{"compound": "ZrAuAl", "space_group": "P63/mmc", "method": "r2SCAN", "density of states within about 0.2 eV of the Fermi level [states/eV per atom]": 0.668}
{"compound": "HfZrSe2Te2", "space_group": "P-3m1, trigonal", "system": "+1% (0001) biaxial strain", "method": "HSE12", "calculated band gap [eV]": 0.00}
{"compound": "1T-HfS2", "method": "rVV10", "volume [Å³/atom]": 22.7}
{"compound": "Cu-Sn compound Cu3Sn", "space_group": "Pm-3m, cubic", "method": "vdW-DF-cx", "density of states within about 0.4 eV of the Fermi level [states/eV per atom]": 0.290}
{"compound": "orthorhombic Sb2Se3", "system": "under biaxial strain of -3% in the (100) plane, other dimensions fixed", "method": "HSE06+D3", "lowest optical phonon at the zone centre (negative if imaginary) [cm⁻¹]": 20.12}
{"compound": "Mo-Ag-Ni compound MoAgNi2", "space_group": "I4/mmm, tetragonal", "method": "PBEsol", "lowest optical phonon at the zone centre (negative if imaginary) [cm⁻¹]": 169.8}
{"compound": "Cs2TiBr5I", "space_group": "I4mm", "method": "PBEsol", "elastic Debye temperature [K]": 117.6}
{"compound": "titanium silicide (Ti3Si)", "space_group": "Pmmn, orthorhombic", "method": "HSE06", "density of states within about 0.2 eV of the Fermi level [states/eV per atom]": 0.482}
{"compound": "Ca4Cd2SbAsBi2", "space_group": "Cm, monoclinic", "method": "PBEsol", "lowest optical phonon at the zone centre (negative if imaginary) [cm⁻¹]": 40.45}
{"compound": "Y2ZnIn", "space_group": "P4/mmm", "method": "r2SCAN", "density of states within about 0.2 eV of the Fermi level [states/eV per atom]": 0.634, "mean Fermi velocity [10⁵ m/s]": 3.740}
{"compound": "hafnium rhenium boride (HfReB2)", "space_group": "Amm2, orthorhombic", "method": "r2SCAN", "volume [Å³/atom]": 11.1}
{"compound": "Lu8Si5C", "space_group": "I-4, tetragonal", "method": "LDA", "density of states within about 0.4 eV of the Fermi level [states/eV per atom]": 0.398}
{"compound": "strontium ruthenium silicide (SrRuSi3)", "space_group": "I4mm, tetragonal", "method": "PBEsol", "bulk modulus [GPa]": 107}
{"compound": "Sr-Au-In compound SrAu2In", "space_group": "R-3m, rhombohedral", "method": "r2SCAN", "resistivity times mean free path, ρλ (in the basal plane) [10⁻¹⁶ Ω m²]": 9.738, "resistivity times mean free path, ρλ (along c) [10⁻¹⁶ Ω m²]": 23.25}
{"compound": "W6SiAs", "space_group": "Pm-3, cubic", "system": "constrained to the V6SiAs lattice", "method": "r2SCAN-L", "density of states within about 0.2 eV of the Fermi level [states/eV per atom]": 0.410}
{"compound": "Hg3Mg5S5Se3", "space_group": "P3m1, trigonal", "method": "PET-MAD-S 1.6 (machine-learned potential)", "shear modulus (Hill average) [GPa]": 16.98, "Young's modulus (Hill average) [GPa]": 46.00, "elastic constant C11 [GPa]": 75.96, "elastic constant C12 [GPa]": 45.17, "elastic constant C13 [GPa]": 36.36, "elastic constant C33 [GPa]": 86.01}
{"compound": "V-W compound VW2", "space_group": "I4/mmm, tetragonal", "method": "RPA@r2SCAN", "energy of formation [eV/atom]": -0.06}
{"compound": "SrHOCl", "space_group": "P63mc", "method": "PBEsol", "volume [Å³/atom]": 18.0}
{"compound": "lithium tin arsenide (LiSnAs)", "space_group": "P63mc, hexagonal", "method": "PBEsol", "lowest optical phonon at the zone centre (negative if imaginary) [cm⁻¹]": 48.08}
{"compound": "w-BN", "space_group": "P63mc, hexagonal", "system": "sheared by +3.38% between the [1-100] and [11-20] axes", "method": "HSE06", "calculated smallest direct gap [eV]": 9.608, "energy relative to the unstrained cell [meV/atom]": 8.915, "shear stress [GPa]": 14.49, "experiment": "BN (hexagonal (h-BN), P63/mmc): smallest direct gap 6.4 eV (film, 300 K, photocurrent spectroscopy)"}
{"compound": "Cd2HgBe2S5", "space_group": "R3m", "method": "HSE06", "calculated band gap [eV]": 2.01}
{"compound": "titanium tantalum aluminum carbide (Ti3Ta3Al2C4)", "space_group": "P-3m1, trigonal", "method": "PET-MAD-S 1.6 (machine-learned potential)", "bulk modulus [GPa]": 168}
{"compound": "TlIn3H4O4", "space_group": "P1", "method": "HISS", "calculated band gap [eV]": 1.30}
{"compound": "Pt-Cu-Al compound PtCu2Al", "space_group": "P4/mmm, tetragonal", "method": "HSE06", "density of states within about 0.2 eV of the Fermi level [states/eV per atom]": 0.290, "mean Fermi velocity [10⁵ m/s]": 8.802}